r²SCAN run on Zn₃CoMn₃O₇ [P6₃, no. 173] finished: volume = 12 Å³/atom
r²SCAN run on NiPS [P2₁3, no. 198] finished: volume = 14 Å³/atom; vs lab value: volume 14.16 Å³/atom (diffraction)
r²SCAN run on VRhIr₂Pt₂ [C2/m, no. 12] finished: volume = 14 Å³/atom
r2SCAN+rVV10 run on As6S5 [P1], no spin finished: volume = 26 Å³/atom
r²SCAN run on SrHfP₂ [R3̄m, no. 166] finished: volume = 23 Å³/atom
r2SCAN+rVV10 run on Cs₆HfTeF₈ [Fm3̄m, no. 225] finished: volume = 26 Å³/atom
r²SCAN run on fluorite-type PtAl₂ finished: volume = 17 Å³/atom; vs lab value: volume 17.20 Å³/atom (diffraction)
r2SCAN+rVV10 run on GaThN [Cmcm, no. 63] finished: volume = 21 Å³/atom
r2SCAN+rVV10 run on KCu₂GeSe₄ [I4̄2m, no. 121] finished: volume = 23 Å³/atom
r²SCAN run on Lu2ZnSe4 [R-3m] finished: volume = 26 Å³/atom
r2SCAN+rVV10 run on LiAlSi2N4 [Pc] finished: volume = 10 Å³/atom
r²SCAN run on La₂SbN [P2₁/m, no. 11] finished: volume = 27 Å³/atom